Computed values

CSi5 in P-6m2
functional: PBEsol
N(E) within ~0.4 eV of E_F: 0.154 states/eV per atom

cubic CaVO3 in Pm-3m, at a pressure of 3 GPa
functional: r²SCAN
N(E) within ~0.2 eV of E_F: 0.295 states/eV per atom
spin polarisation in the vicinity of the Fermi level: 65.27 %

BaZn4Si3 in P4/mmm
functional: PBE
incompressibility: 65 GPa

Cs4PbSnSe6 in Cm, +3% (001) biaxial strain
functional: HSE06@PBE
theoretical energy gap: 1.9 eV

GeSi2N4 in R3m, uniaxial strain ε = +2.4% along [1-100]
functional: PBE
mean strain normal to the load axis: -0.399 %

La2NAs in P3m1
functional: PET-OMat-S (machine-learned potential)
ΔH_f: -1.1 eV per atom

In2Ga2P3As in Pmm2, uniaxial strain ε = +2% along [100]
functional: LDA
electron effective mass: 0.05 m0

Ru6Ir in P-3m1, +0.8% (10-10) biaxial strain
functional: r²SCAN
c lattice constant: 30.28 Å
crystallographic density D_x: 13.73 g/cm3
average nearest-neighbor distance: 2.654 Å
min. Ru–1NN distance: 2.622 Å
maximum first-shell bond length around ruthenium: 2.732 Å
relative change in the (10-10) interplanar spacing: -0.534 %

Mn2FeTe3 in R32, -1.5% (0001) biaxial strain
functional: PBEsol
theoretical energy gap: 0.0 eV

ScInSi2O7 in C2, uniaxial strain ε = +3% along [010]
functional: PBE
a-axis length: 6.612 Å
lattice parameter b: 8.933 Å
c lattice constant: 4.695 Å
crystallographic density D_x: 4.037 g/cm3
average nearest-neighbor distance: 1.735 Å
min. Si–1NN distance: 1.624 Å

α-quartz BeF2 in P3121
functional: PBEsol
cell volume per atom: 11 Å³ per atom
experimental value: volume 11.21 Å³/atom (100 K, diffraction)

orthorhombic MgGeN2 in Pna21, +2% (100) biaxial strain
functional: LDA
ΔE vs. the undeformed cell: 8.442 meV atom⁻¹
⟨σ_∥⟩ (tension positive): 5.886 GPa

m-ZrO2
functional: PET-OMAD-S (machine-learned potential)
cell volume per atom: 12 Å³ per atom
experimental value: volume 11.88 Å³/atom (diffraction)

BaCaZr2O6 in I-42m
functional: PBEsol
electron effective mass: 0.99 m0

SnSi5C6 in P3m1, -1.5% biaxial strain in the (0001) plane
functional: PBE
theoretical smallest direct gap: 2.247 eV

RuAl2 in Fddd
functional: AM05
remark: doubtful: the gap is so narrow that the bands may be crossed or inverted
theoretical smallest direct gap: 1.223 eV

LiAlH4 in I41/a, uniaxial strain ε = +1% along [001]
functional: PBE
remark: doubtful
hole effective mass m_h* harmonically averaged over directions: 6.593 m0

rock-salt SnS in Fm-3m
functional: LDA
incompressibility: 66 GPa
experimental value: SnS (alpha): bulk modulus 36.6 GPa

orthorhombic ZnSiN2
functional: PBE
electron effective mass: 0.32 m0

VHI in P63/mmc
functional: LDA
cell volume per atom: 21 Å³ per atom

B3PAsSb in P3m1
functional: GW (G0W0@LDA)
theoretical energy gap: 1.1 eV

Ti2V3Mo3 in Pmm2
functional: r²SCAN
N(E) within ~0.2 eV of E_F: 1.142 states/eV per atom

TiCoSi in P-62m, -1.5% (0001) biaxial strain
functional: PBEsol
relative change in the (0001) interplanar spacing: 1.411 %

Zn2SeTe in P3m1
functional: PBE
cell volume per atom: 26 Å³ per atom

ScN in P63/mmc
functional: rev-vdW-DF2
cell volume per atom: 12 Å³ per atom
experimental value: ScN (Fm-3m): volume 11.46 Å³/atom (diffraction)

TiMo2Al in Fm-3m
functional: MACE-MPA-0 (machine-learned potential)
remark: without LO-TO splitting
highest-frequency Γ mode without LO–TO splitting: 276 cm-1

MnCo3 in Pm-3m
functional: r²SCAN+rVV10
ΔH_f: 0.0 eV per atom

Mg2ZrSiO6 in Pmm2, using the Mg2ZrTiO6 cell parameters
functional: PBEsol
theoretical smallest direct gap: 3.043 eV

Hg2SSe in Cm
functional: PET-OMAD-S (machine-learned potential)
cell volume per atom: 27 Å³ per atom

CaZnO2 in Cmmm
functional: r²SCAN
cell volume per atom: 15 Å³ per atom

Cd4HgTe5 in Imm2
functional: PBE
ΔH_f: -0.4 eV per atom

Sc2InAl2N5 in R3m
functional: PBEsol
theoretical smallest direct gap: 1.643 eV